First-principles data

ordered Hf0.5Zr0.5O2 in Cmmm, orthorhombic, shear strain of +6.75% between the [100] and [010] directions
functional: SevenNet-l3i5+D3(BJ) (machine-learned potential)
E_strained − E_unstrained: 5.810 meV atom⁻¹
σ_shear: 2.162 GPa

In4PSb3 in Pmm2
functional: PET-OMAD-S (machine-learned potential)
atomic volume: 32.0 Å³ per atom

ZrSSe, sheet
functional: DFT (r2SCAN)
ionization potential (IP): 6.88 eV

Al4Ga3Sb5As2 in R3m, rhombohedral
functional: PW91
atomic volume: 28.6 Å³ per atom

In2GeSiO7 in Cm, monoclinic
functional: SevenNet-l3i5+D3(BJ) (machine-learned potential)
Hill shear modulus: 50.45 GPa
Young's modulus (Voigt–Reuss–Hill average): 133.9 GPa
ν (Hill average): 0.327
longitudinal wave velocity of the polycrystalline aggregate: 6.108 km/s
aggregate shear-wave velocity VS: 3.094 km/s
Debye temperature from elastic constants: 442.9 K

Fe3Ni2 in C2/m, monoclinic, (100)-plane biaxial strain: +1.2%
functional: EAM (force field)
remark: doubtful: this method may have relaxed the cell to another structure than the given one
E_strained − E_unstrained: 2.600 meV atom⁻¹
average in-plane stress (tensile positive): 3.178 GPa

ordered Mg0.5Hg0.5S in R3m, rhombohedral, (0001)-plane biaxial strain: +3%
functional: DFT (r2SCAN)
atomic volume: 25.1 Å³ per atom

SbGaAs2 in P-4m2, tetragonal
functional: DFT (r2SCAN)
atomic volume: 27.9 Å³ per atom

NaNbWO6 in R3, rhombohedral
functional: DFT (PBE)
E_f: -2.35 eV/atom

ordered PtPdGe0.5Si1.5 in Pm, monoclinic
functional: DFT (PBE)
ρ_calc: 10.10 g/cm^3
average nearest-neighbor distance: 2.451 Å
lattice parameter along the a axis: 5.692 Å
unit cell dimension b: 3.582 Å
lattice constant c: 6.128 Å
conventional unit cell angle β: 90.07 °

zirconium(III) nitride in Fm-3m, cubic, in the NbN lattice
functional: DFT (PBEsol)
remark: without LO-TO splitting
highest optical phonon frequency at Γ: 613 cm^-1

HfGeO4 in P-4m2
functional: MS2
theoretical Eg (direct): 1.322 eV

A15 Ta3Au in Pm-3n, cubic, (001)-plane biaxial strain: +1.5%
functional: DFT (PBEsol)
DOS within ~0.2 eV of EF: 1.410 states/eV per atom
E_strained − E_unstrained: 11.03 meV atom⁻¹
average in-plane stress (tensile positive): 6.668 GPa

ordered Mo0.75W0.25S1.25Se0.75 in P3m1, trigonal, +1.6% biaxial (0001) strain at constant perpendicular cell length
functional: MACE-MPA-0+D3(BJ) (machine-learned potential)
E_strained − E_unstrained: 8.453 meV atom⁻¹
average in-plane stress (tensile positive): 4.369 GPa

Cs2LiBiBr6 in P4/mmm, tetragonal
functional: revPBE+D3(BJ)
E_f: -1.55 eV/atom

Cu6SeO5 in Cm, monoclinic
functional: rSCAN
atomic volume: 12.2 Å³ per atom

indium monobismuthide in P4/nmm, tetragonal, -1.2% uniaxial deformation along [001]
functional: DFT (PBE)
atomic volume: 31.1 Å³ per atom
observed: unstrained InBi (P4/nmm): volume = 29.88 Å³/atom (diffraction)

Ge3Si2C in Cm, monoclinic, shear strain of +3% between the [001] and [010] directions
functional: DFT (PBEsol)
remark: doubtful: the cells may differ in a second way, such as a distortion that only some of them made, so their differences needn't come from the stated change
DOS within ~0.4 eV of EF: 0.103 states/eV per atom
E_strained − E_unstrained: 2.153 meV atom⁻¹

ordered In0.5Ga0.5Sb0.5As0.5 in P3m1, trigonal
functional: hybrid DFT (HSE06)
theoretical bandgap: 0.00 eV

ordered Ge0.25Si0.75O2 in Immm, orthorhombic, (010)-plane biaxial strain: +3%
functional: PET-OMat-S (machine-learned potential)
E_strained − E_unstrained: 30.52 meV atom⁻¹
average in-plane stress (tensile positive): 17.98 GPa

CdZnFe4O8 in Pmmn
functional: PBE+U
atomic volume: 11.9 Å³ per atom

ZrW2 in Fd-3m, +0.75% biaxial strain in the (001) plane
functional: DFT (PBE)
ρ_calc: 13.53 g/cm^3
average nearest-neighbor distance: 2.854 Å
shortest W nearest-neighbour distance: 2.704 Å
longest W–X distance (X = first-shell neighbor): 2.724 Å
lattice strain perpendicular to the (001) planes: -0.772 %
observed: unstrained ZrW2 (Cu2Mg type, Fd-3m): density = 14.31 g/cm³

Mg2TiGeO6 in R3, rhombohedral
functional: DFT (PBE)
remark: doubtful
CBM effective mass: 2.16 m_0

A15 Mo3Ge
functional: LAK
DOS within ~0.2 eV of EF: 0.496 states/eV per atom